Calculations on Sc2BiFeO6 (R3) with GGA-PBEsol yield a ΔH$_{f}$ of -2.40 eV atom⁻¹.

With GLLB-SC, we obtain for GaAl$_{3}$O$_{6}$ (Pm) a computed min. direct gap of 6.005 eV. Experimentally, GaAl3O6 (alloy, R-3c) has a band gap of 7.88 eV (film, XPS energy-loss onset).

With PET-OMAD-S (machine-learned potential), we obtain for GeSi$_{6}$C$_{7}$ (R3m) (remark: without LO-TO splitting) an ω$_{max}$(Γ) of 891 1/cm.

With GGA-PBEsol, we obtain for Ga$_{5}$AlN$_{6}$ (R3) (remark: without LO-TO splitting) an ω$_{max}$(Γ) of 686 1/cm.